First-principles data

Hf2Nb2TiC5 in #107, under 4 GPa pressure by SCAN → volume 11 Å³ per atom
TiNbVN3 in #187, ordering with P-6m2 symmetry, 0% of pairs unlike by PET-OMat-S (machine-learned potential) → energy of formation -1.2 eV per atom
Ru3HgC in #221, [110] axis strained uniaxially by -3% by r2SCAN meta-GGA (remark: doubtful) → spin polarisation near the Fermi level -12.89 %, largest spin moment on one atom 0.757 μB
2H-tungsten ditelluride in #194, biaxial ε∥ = +1.5%, (0001) plane by GLLB-SC (remark: doubtful) → hole mass (harmonic mean over directions) 0.435 m_e
Ge6SSe3Te2 in #12, under 3 GPa pressure by r2SCAN meta-GGA → lattice constant a 17.33 Å, lattice constant b 3.978 Å, lattice constant c 7.943 Å, density 5.987 g/cm³, mean distance to the nearest neighbour 2.753 Å, shortest distance from Te to its first shell of neighbours 2.837 Å
GeSiCSn in #25, under 16 GPa pressure by rev-vdW-DF2 → volume 16 Å³ per atom
hcp iron by EAM (force field) → volume 12 Å³ per atom [lab value: Fe (Im-3m): volume 11.77 Å³/atom (300 K, diffraction)]
Cs2MoZnF6 in #225 by HSE06 hybrid DFT → largest spin moment on one atom 1.143 μB
FeTaSe4, sheet, +1.2% uniaxial strain along a shortest lattice vector by PET-MAD-S 1.6 (machine-learned potential) → energy relative to the unstrained cell 0.935 meV/atom, uniaxial stress, positive in tension 0.778 N/m
LiMgBi in P4/nmm by HSE06+D3(BJ) → calculated band gap 0.0 eV [lab value: LiMgBi (antifluorite type, F-43m): band gap 0.4 eV]
Co3Ag3Sb2 in #99 by MACE-MPA-0 (machine-learned potential) → energy of formation 0.1 eV per atom
FeAl in Pm-3m, +2.4% biaxial strain in the (001) plane by DFT (PBE) → lowest optical phonon at the zone centre (negative if imaginary) 325.6 cm⁻¹